{"formula": "CsCl-type CsBr", "xc": "PBEsol+D3", "volume per atom [Å³ per atom]": 38}
{"formula": "willemite-II Si3N4", "sg": "I-43d, #220", "experimental value": "Si3N4 (P63/m): volume = 10.39 Å³/atom (200 K, diffraction)", "xc": "DFT-PBEsol", "volume per atom [Å³ per atom]": 10}
{"formula": "orthorhombic Zn2CdS3 (zinc cadmium sulfide)", "sg": "Cmc21, #36", "xc": "DFT (LDA)", "volume per atom [Å³ per atom]": 20}
{"formula": "tetragonal HfTiCN", "sg": "P4/mmm, #123", "xc": "PET-MAD-S 1.6 (machine-learned potential)", "volume per atom [Å³ per atom]": 11}
{"formula": "orthorhombic Nb2Ag6K3PS12", "sg": "I222, #23", "xc": "DFT-PBE", "volume per atom [Å³ per atom]": 25}
{"formula": "monoclinic SnGe2Te3", "sg": "Cm, #8", "xc": "PET-OMAD-S (machine-learned potential)", "volume per atom [Å³ per atom]": 28}
{"formula": "tetragonal Mn-Co-In compound MnCoIn2", "sg": "P4/mmm, #123", "xc": "PET-OMat-S (machine-learned potential)", "volume per atom [Å³ per atom]": 16}
{"formula": "tetragonal Na3Cu2F5 (sodium copper fluoride)", "sg": "I4/mmm, #139", "xc": "PET-MAD-S 1.6 (machine-learned potential)", "volume per atom [Å³ per atom]": 12}
{"formula": "triclinic NaAgCo2O4 (sodium silver cobalt oxide)", "sg": "P-1, #2", "xc": "DFT-PBEsol", "remark": "doubtful: it relaxed to a cell whose proportions differ from the given one's by over 8%", "volume per atom [Å³ per atom]": 10}
{"formula": "orthorhombic ordered In0.5Ga0.5N", "sg": "Pmc21, #26", "xc": "PET-MAD-S 1.6 (machine-learned potential)", "volume per atom [Å³ per atom]": 13}
{"formula": "SnSi7C8", "sg": "F-43m", "xc": "DFT-PBE", "volume per atom [Å³ per atom]": 11}
{"formula": "Sb2SSeTe", "sg": "R3m", "xc": "PBE+D3(BJ)", "volume per atom [Å³ per atom]": 27}
{"formula": "Ba2CuWO6", "sg": "I4/m", "experimental value": "volume = 13.37 Å³/atom (diffraction)", "xc": "vdW-DF-cx", "remark": "doubtful: it relaxed to a cell whose proportions differ from the given one's by over 8%", "volume per atom [Å³ per atom]": 13}
{"formula": "monoclinic CrKAs2S7", "sg": "C2, #5", "xc": "DFT-PBEsol", "volume per atom [Å³ per atom]": 25}
{"formula": "tetragonal Sr2ZrTiO6 (strontium zirconium titanium oxide)", "sg": "I4/m, #87", "xc": "r2SCAN+D3(BJ)", "volume per atom [Å³ per atom]": 13}
{"formula": "CdSnI4", "sg": "C2/m", "xc": "rev-vdW-DF2", "volume per atom [Å³ per atom]": 38}